tetragonal HfTiO4 (hafnium titanate) (I41md, No. 109) | OFR2 (remark: doubtful: it includes the strain energy of another functional's geometry) | formation energy -3.40 eV/atom; vs measured: HfTiO4 (orthorhombic alpha-PbO2 type, disordered, Pbcn): formation enthalpy -2034 kJ/mol (powder, 298 K, oxide-melt solution calorimetry with tabulated oxide enthalpies)